Simulation summary

compound	space group	system	theory	remark	result	experiment
SnClBr	Pnma, no. 62	-	r2SCAN+rVV10	-	unit-cell edge length a 8.300 Å; cell length b 4.181 Å; c-axis lattice parameter 9.818 Å	-
cadmium telluride (CdTe)	-	Na at the Cd position, 1 in 16	r2SCAN meta-GGA	-	unit-cell edge length a 6.572 Å; doped-site bond distance d_avg, averaged over the 4 nearest neighbours 2.966 Å; per-atom volume change ΔV/V0 0.656 %	-
scandium indium nitride (Sc4In3N7)	Imm2, no. 44	O at the N position (site 3 of 7), 1 in 14	r2SCAN meta-GGA	-	unit-cell edge length a 3.235 Å; cell length b 4.569 Å; c-axis lattice parameter 22.59 Å; doped-site bond distance d_avg, averaged over the 6 nearest neighbours 2.326 Å; per-atom volume change ΔV/V0 -0.061 %	-
hexagonal-diamond Ge	P6_3/mmc, no. 194	-	r2SCAN meta-GGA	-	unit-cell edge length a 3.995 Å; c-axis lattice parameter 6.601 Å	Ge (P63/mmc): a = 3.986, c = 6.577 Å (nanostructure, synchrotron X-ray diffraction)
gallium nitride (GaN)	-	Sb at the Ga position, 1 in 18	r2SCAN meta-GGA	-	unit-cell edge length a 3.201 Å; c-axis lattice parameter 5.280 Å; doped-site bond distance d_avg, averaged over the 4 nearest neighbours 2.254 Å; per-atom volume change ΔV/V0 2.986 %	-
Cr2Ti3Hf2N7	R3m	C substituting for N (site 2 of 7), 4.76% C	DFT (PBEsol)	-	unit-cell edge length a 3.046 Å; c-axis lattice parameter 50.60 Å; doped-site bond distance d_avg, averaged over the 6 nearest neighbours 2.074 Å; per-atom volume change ΔV/V0 0.302 %	-
tantalum niobium tungsten carbide (TaNbW2C3)	R3m, no. 160	-	r2SCAN meta-GGA	-	unit-cell edge length a 3.079 Å; c-axis lattice parameter 30.17 Å	-
barium lanthanum ruthenium oxide (Ba2LaRuO6)	P-1, no. 2	Zr at the La position, 1 in 4	r2SCAN meta-GGA	not the ground state	unit-cell edge length a 6.002 Å; cell length b 5.982 Å; c-axis lattice parameter 5.998 Å; doped-site bond distance d_avg, averaged over the 6 nearest neighbours 2.133 Å; per-atom volume change ΔV/V0 -2.831 %	-
Sn7GeO8	P4mm	Pb substituting for Sn (site 3 of 5), 1 in 14	r2SCAN+rVV10	-	unit-cell edge length a 5.345 Å; c-axis lattice parameter 9.503 Å; doped-site bond distance d_avg, averaged over the 4 nearest neighbours 2.357 Å; per-atom volume change ΔV/V0 1.281 %	-
barium zirconium oxide (Ba2Zr2O5)	P4/mmm, no. 123	Sr at the Ba position (8-fold site), 1 in 8	r2SCAN meta-GGA	-	unit-cell edge length a 4.201 Å; c-axis lattice parameter 8.225 Å; doped-site bond distance d_avg, averaged over the 8 nearest neighbours 2.844 Å; per-atom volume change ΔV/V0 -1.161 %	-
intermetallic Ba2Au4ZnGa3	C222, no. 21	-	r2SCAN meta-GGA	-	unit-cell edge length a 6.618 Å; cell length b 6.626 Å; c-axis lattice parameter 10.40 Å	-
tantalum nickel silicide (TaNiSi)	Pnma, no. 62	-	r2SCAN meta-GGA	-	unit-cell edge length a 6.181 Å; cell length b 3.667 Å; c-axis lattice parameter 7.012 Å	-
Ba6Au3Cu9ZnAs11	C222, no. 21	-	r2SCAN meta-GGA	-	unit-cell edge length a 6.350 Å; cell length b 19.00 Å; c-axis lattice parameter 10.29 Å	-
cotunnite HfO2	Pnma	Gd substituting for Hf, 6.25% Gd	DFT (PBEsol)	-	unit-cell edge length a 5.552 Å; cell length b 3.312 Å; c-axis lattice parameter 6.481 Å; doped-site bond distance d_avg, averaged over the 9 nearest neighbours 2.360 Å; per-atom volume change ΔV/V0 1.450 %	-
tantalum molybdenum rhenium sulfide (TaMoReS6)	Cm, no. 8	-	HSE06+D3	-	unit-cell edge length a 12.72 Å; cell length b 3.162 Å; c-axis lattice parameter 9.614 Å; theoretical density 6.670 g/cc; average nearest-neighbour interatomic distance 2.382 Å; angle β between the conventional lattice vectors a and c 122.4 °	-
In2NP	P3m1, no. 156	Si at the In position (site 2 of 6), 1 in 18	r2SCAN meta-GGA	-	unit-cell edge length a 3.832 Å; c-axis lattice parameter 18.91 Å; avg. dopant–NN distance 1.743 Å; per-atom volume change ΔV/V0 -1.474 %	-
Bi2Si3O9	P6_3/m, no. 176	Nb at the Bi position, 1 in 4	r2SCAN meta-GGA	-	unit-cell edge length a 6.723 Å; c-axis lattice parameter 9.542 Å; doped-site bond distance d_avg, averaged over the 3 nearest neighbours 2.030 Å; per-atom volume change ΔV/V0 -3.021 %	-
scandium silver zirconium selenide (ScAgZrSe4)	Imma, no. 74	-	r2SCAN meta-GGA	-	unit-cell edge length a 7.923 Å; cell length b 7.957 Å; c-axis lattice parameter 11.23 Å	-
roquesite (CuInS2)	-	P at the In position, 1 in 8	r2SCAN meta-GGA	-	unit-cell edge length a 5.498 Å; c-axis lattice parameter 11.12 Å; doped-site bond distance d_avg, averaged over the 4 nearest neighbours 2.440 Å; per-atom volume change ΔV/V0 -0.999 %	-
strontium gold germanide (Sr4Au5Ge3)	Cm, no. 8	In at the Au position (site 4 of 5), 1 in 15	r2SCAN meta-GGA	-	unit-cell edge length a 11.18 Å; cell length b 4.648 Å; c-axis lattice parameter 11.16 Å; doped-site bond distance d_avg, averaged over the 3 nearest neighbours 2.771 Å; per-atom volume change ΔV/V0 0.964 %	-
rubidium lithium selenide (RbLiSe)	P4/nmm, no. 129	-	DFT (PBEsol)	-	unit-cell edge length a 4.566 Å; c-axis lattice parameter 7.436 Å; theoretical density 3.671 g/cc; average nearest-neighbour interatomic distance 2.905 Å; minimum distance between any two atoms 2.656 Å	-
Ti2CN	P3m1, no. 156	Hf at the Ti position (site 6 of 6), 1 in 24	r2SCAN meta-GGA	-	unit-cell edge length a 3.037 Å; c-axis lattice parameter 14.88 Å; doped-site bond distance d_avg, averaged over the 6 nearest neighbours 2.168 Å; per-atom volume change ΔV/V0 1.095 %	-
Bi2S2Se	-	ultrathin sheet	r2SCAN meta-GGA	-	unit-cell edge length a 4.078 Å; out-of-plane distance between the outermost atoms 6.762 Å	-
tin platinum selenide (Sn2PtSe6)	C2/m, no. 12	Bi at the Se position (next to 1 Pt and 2 Sn), 1 in 18	r2SCAN+rVV10	-	unit-cell edge length a 13.72 Å; cell length b 3.786 Å; c-axis lattice parameter 8.842 Å; doped-site bond distance d_avg, averaged over the 3 nearest neighbours 2.914 Å; per-atom volume change ΔV/V0 0.733 %	-